DFT results

Q: What does PET-OMat-S (machine-learned potential) give for Mo7Ti (space group P4/mmm) (-3% biaxial strain in the (001) plane) (remark: without LO-TO splitting)?
A: The ω_max(Γ) is 307 1/cm.

Task: estimate the MACE-MPA-0 (machine-learned potential) result for MnNbRb2F6 (space group Fm-3m) (remark: without LO-TO splitting).
Answer: ω_max(Γ) 354 1/cm

Q: What does HSE06+D3(BJ) give for MgBi2Te4 (space group R-3m) (remark: without LO-TO splitting)?
A: The ω_max(Γ) is 226 1/cm.

Task: estimate the HSE result for Be3HgTe4 (space group Amm2) (remark: without LO-TO splitting).
Answer: ω_max(Γ) 487 1/cm

Q: What does GGA-PBEsol give for MgTlP (space group P4/nmm) (remark: without LO-TO splitting)?
A: The ω_max(Γ) is 296 1/cm.

Task: estimate the GGA-PBEsol result for GaAl3As2Bi2 (space group P3m1) (remark: without LO-TO splitting).
Answer: ω_max(Γ) 342 1/cm

Q: What does PET-OMAD-S (machine-learned potential) give for AlCu2Pd (space group P4/mmm) (remark: without LO-TO splitting)?
A: The ω_max(Γ) is 276 1/cm.

Q: What does GGA-PBEsol give for ScCaSb (space group I4/mmm) (remark: without LO-TO splitting)?
A: The ω_max(Γ) is 238 1/cm.

Task: estimate the DFT-LDA result for Ru2TiY (space group P4/mmm) (remark: without LO-TO splitting).
Answer: ω_max(Γ) 311 1/cm

Task: estimate the HSE result for Sc2GeTe (space group R3m) (remark: without LO-TO splitting).
Answer: ω_max(Γ) 269 1/cm

Q: What does GGA-PBEsol give for Ag2SiTe3 (space group C2/c) (remark: without LO-TO splitting)?
A: The ω_max(Γ) is 346 1/cm.

Task: estimate the r²SCAN result for HfLuSbO6 (space group P312) (on the lattice of LaHfSbO6) (remark: without LO-TO splitting).
Answer: ω_max(Γ) 606 1/cm

Task: estimate the r²SCAN result for ordered YP0.5Sb0.5 (space group P4/mmm) (remark: without LO-TO splitting).
Answer: ω_max(Γ) 213 1/cm

Q: What does GFN1-xTB (tight binding) give for 3R-MoSe2 (+1.5% uniaxial strain along [1-100], other dimensions held) (remark: without LO-TO splitting)?
A: The ω_max(Γ) is 287 1/cm.
Experiment gives MoSe2 (2H, P63/mmc) a highest zone-centre phonon of 353 cm⁻¹ (few layers, film, 2 layers, 300 K, confocal Raman).

Q: What does PET-OMat-S (machine-learned potential) give for TaNb2TiC4 (space group Pmm2) (remark: without LO-TO splitting)?
A: The ω_max(Γ) is 651 1/cm.

Q: What does vdW-DF-C09 give for W2HfS6 (space group P-31m) (remark: without LO-TO splitting)?
A: The ω_max(Γ) is 374 1/cm.

Task: estimate the r²SCAN result for AlGa2InAs4 (space group Pmm2) (+1.6% biaxial strain in the (001) plane, other dimensions held) (remark: without LO-TO splitting).
Answer: ω_max(Γ) 359 1/cm

Q: What does PET-OMAD-S (machine-learned potential) give for Pt2Ge2TeS (space group P21) (at 10 GPa) (remark: without LO-TO splitting)?
A: The ω_max(Γ) is 322 1/cm.

Q: What does r²SCAN give for AlRbPH (space group P63mc) (-1.5% biaxial strain in the (0001) plane) (remark: without LO-TO splitting)?
A: The ω_max(Γ) is 1712 1/cm.

Task: estimate the MACE-MPA-0 (machine-learned potential) result for VNb4N5 (space group Amm2) (remark: without LO-TO splitting).
Answer: ω_max(Γ) 565 1/cm

Task: estimate the HSE result for HgZnBe2S4 (space group P-42m) (+1% biaxial strain in the (001) plane, other dimensions held) (remark: without LO-TO splitting).
Answer: ω_max(Γ) 533 1/cm

Q: What does GGA-PBEsol give for LaY2Si6 (space group P6/mmm) (remark: without LO-TO splitting)?
A: The ω_max(Γ) is 451 1/cm.

Task: estimate the GGA-PBEsol result for MnVCs2F6 (space group Fm-3m) (on the lattice of Rb2VMnF6) (remark: without LO-TO splitting).
Answer: ω_max(Γ) 456 1/cm

Q: What does r²SCAN give for PbZrP2O8 (space group P-3m1) (remark: without LO-TO splitting)?
A: The ω_max(Γ) is 1195 1/cm.

Task: estimate the MACE-MPA-0 (machine-learned potential) result for delafossite CoPdO2 (remark: without LO-TO splitting).
Answer: ω_max(Γ) 525 1/cm
When it is measured, the highest zone-centre phonon is 730 cm⁻¹ (delafossite, single crystal).

Q: What does GGA-PBEsol give for Ga3PN2 (space group Cmc21) (remark: without LO-TO splitting)?
A: The ω_max(Γ) is 608 1/cm.

Q: What does GGA-PBEsol give for ordered TiTa0.5Nb1.5 (space group P3m1) (remark: without LO-TO splitting)?
A: The ω_max(Γ) is 243 1/cm.

Q: What does r²SCAN give for ScCdPd4 (space group F-43m) (on the lattice of ScCdNi4) (remark: without LO-TO splitting)?
A: The ω_max(Γ) is 508 1/cm.

Task: estimate the GGA-PBEsol result for Hf3CO2 (space group Immm) (-1% biaxial strain in the (001) plane) (remark: without LO-TO splitting).
Answer: ω_max(Γ) 710 1/cm

Task: estimate the PBEsol+D3 result for CdZnSi2As4 (space group I-4) (remark: without LO-TO splitting).
Answer: ω_max(Γ) 404 1/cm

Q: What does GGA-PBEsol give for CrVO4-type TlPO4 (remark: without LO-TO splitting)?
A: The ω_max(Γ) is 1055 1/cm.

Task: estimate the r²SCAN result for BiSc4Sb3Te4 (space group I4mm) (remark: without LO-TO splitting).
Answer: ω_max(Γ) 221 1/cm